compound	space group	system	measured	theory	remark	maximum local spin moment [Bohr magnetons]
ZrNbCo4	F-43m, No. 216	-	-	mBEEF	doubtful	1.229
Mn2Ta2O7	C2/m	-	-	r²SCAN+rVV10	not the ground state	4.339
laurionite-type BaHOI	-	substitutional Y on the Ba site (YBa), on 1 of 8 sublattice sites	-	SOGGA	doubtful: differences from other cells or methods may come from unequal k-meshes, smearings or other settings	0.359
NaMnSi2O6	C2/c, No. 15	-	-	HSE	-	3.756
Ca2CoSi2O7	P-42_1m, No. 113	-	ordered moment 3.1 μB (for Co, give or take 0.2, at 2 K, by neutron diffraction, on a single crystal)	r²SCAN	-	2.533
fluorite americium dioxide	-	-	-	mBEEF	-	5.381
(001) copper tungstate surface	P2_1/c, No. 14	5.3 Å thin film	-	GGA-PBEsol	not the ground state	0.591
CrPS4	C2/m	sheet, 1 layer	-	rev-vdW-DF2	-	2.779
(10-10) RbVBr3 surface	P6_3/mmc, No. 194	6.3 Å thin film	-	GGA-PBEsol	-	2.472
Cu3Nb2O8	P-1, No. 2	substitutional Ga on the Nb site (GaNb), on 1 of 4 sublattice sites	-	r²SCAN	not the ground state	0.662
gadolinium pyrosilicate	P2_1/c, No. 14	-	-	SOGGA	-	6.786
Rb2ReFCl5	I4mm, No. 107	neutral F vacancy (VF), 36-atom simulation cell	-	DD-r²SCANH	doubtful: the result may have an error that comes from the set-up or the analysis	2.743
Sc12Al4PO23	P1, No. 1	-	-	r²SCAN+rVV10	-	0.451
NbCr2Se6	-	neutral Se vacancy (VSe) (next to 2 Cr and 1 Nb) in a sheet, 27-atom simulation cell	-	HSE	-	3.022
(110) Cs2MnCl6 surface	Fm-3m, No. 225	3.6 Å thin film	-	WC	-	2.926
SrCrF4	I4/mcm, No. 140	-	-	GGA-PBEsol	-	3.161
popovite (Cu5As2O10)	-	-	-	r²SCAN+rVV10	-	0.701
BaMnFeAs2	I-4m2, No. 119	substitutional Cd on the Mn site (CdMn), on 1 of 5 sublattice sites	-	r²SCAN	-	3.888
Cd2MnHgTe4	Pmm2, No. 25	-	-	GGA-PBEsol	-	4.207
rhombohedral erbium oxyfluoride	-	-	-	GGA-PBEsol	-	2.868
(010) copper pyrovanadate surface	Fdd2, No. 43	10.2 Å thin film	-	HISS	not the ground state	0.804
MnBiSe2Br	-	(001) film, approximately 13 Å thick, with Sb on the outermost Bi sites	-	HSE	-	4.543
(11-20) SrIrCoO6 surface	P312, No. 149	10.1 Å thin film	-	r²SCAN	-	1.911
Pb2UCoO6	Fm-3m, No. 225	-	-	OFR2	-	0.997